Calculations on Sr-åkermanite (Sr2MgSi2O7) with r2SCAN+rVV10 yield an energy of formation of -3.29 eV/atom. In experiments on Sr2MgSi2O7 (P-421m), the formation enthalpy is -921.74 kcal/mol (298 K).
Calculations on cubic perovskite TlMnCl3 with PBE yield an energy of formation of -1.09 eV/atom.
With LDA, we obtain for CrF3 (R-3c, no. 167) an energy of formation of -2.76 eV/atom. Measurements on CrF3 (R-3c) find a formation enthalpy of -265.2 kcal/mol (298 K).
With LAK, we obtain for L21 Ru2VGe an energy of formation of -0.45 eV/atom.
With r2SCAN, we obtain for 1T-GeI2 an energy of formation of -0.32 eV/atom. Measurements on it find a formation enthalpy of -0.2689 eV/atom (powder, 298 K, solution calorimetry).
Calculations on CsCl-type HfRu with revPBE+D3 yield an energy of formation of -0.77 eV/atom. As measured, it has a formation enthalpy of -183.6 kJ/mol (calorimetry).
With r2SCAN, we obtain for ZnCo2O4 (Fd-3m) an energy of formation of -1.50 eV/atom.
With OFR2, we obtain for Ti3GeC2 MAX phase an energy of formation of -0.98 eV/atom.
With BEEF-vdW, we obtain for L12 ZrRh3 (Pm-3m) an energy of formation of -0.70 eV/atom.
Calculations on InI (Cmcm, no. 63) with PBE+D3 yield an energy of formation of -0.47 eV/atom. Experiment gives it a formation enthalpy of -116 kJ/mol (298 K).
Calculations on MnNi (P4/mmm) with LDA yield an energy of formation of -0.03 eV/atom.
With PBE, we obtain for Bi6Cu3S10I (Pnma, no. 62) an energy of formation of -0.31 eV/atom.